DFT results

AgAlSiS4 [I-4] by PET-MAD-S 1.6+D3(BJ) (machine-learned potential) (remark: without LO-TO splitting) → highest-frequency Γ mode without LO–TO splitting 509 1/cm
Al2S2ClBr [Cm], biaxially strained by -1.2% in the (010) plane by rVV10 (remark: without LO-TO splitting) → highest-frequency Γ mode without LO–TO splitting 531 1/cm
GaGeP [P3m1] by GGA-PBEsol (remark: without LO-TO splitting) → highest-frequency Γ mode without LO–TO splitting 369 1/cm
Sr2HgO2Cl2 [C2/m] by GGA-PBEsol (remark: without LO-TO splitting) → highest-frequency Γ mode without LO–TO splitting 603 1/cm
PdNi2Tl [P4/mmm] by HSE06 (remark: doubtful; without LO-TO splitting) → highest-frequency Γ mode without LO–TO splitting 183 1/cm
CdZn3S4 [Amm2] by GGA-PBEsol (remark: without LO-TO splitting) → highest-frequency Γ mode without LO–TO splitting 331 1/cm
BeGaAlSe4 [I-4], +1.6% biaxial strain in the (001) plane, other dimensions held by B3LYP+SOC (remark: without LO-TO splitting) → highest-frequency Γ mode without LO–TO splitting 449 1/cm
Cd2SeTe [P3m1] by GGA-PBEsol (remark: without LO-TO splitting) → highest-frequency Γ mode without LO–TO splitting 175 1/cm
BaSrScNbO6 [Cm], biaxially strained by +1% in the (001) plane by r²SCAN (remark: without LO-TO splitting) → highest-frequency Γ mode without LO–TO splitting 797 1/cm
InGaP2 [R3m] by PET-MAD-S 1.6 (machine-learned potential) (remark: without LO-TO splitting) → highest-frequency Γ mode without LO–TO splitting 371 1/cm [experimental value: InGaP2 (alloy, F-43m): highest zone-centre phonon 372 cm⁻¹ (infrared transmission)]
Cu2O [Pn-3m], +3% biaxial strain in the (110) plane by GGA-PBEsol (remark: without LO-TO splitting) → highest-frequency Γ mode without LO–TO splitting 652 1/cm [experimental value: unstrained Cu2O (Pn-3m): highest zone-centre phonon 79 meV (Γ4- (Γ15-) mode)]
SrAg2SiSSe3 [P1] by GGA-PBEsol (remark: without LO-TO splitting) → highest-frequency Γ mode without LO–TO splitting 486 1/cm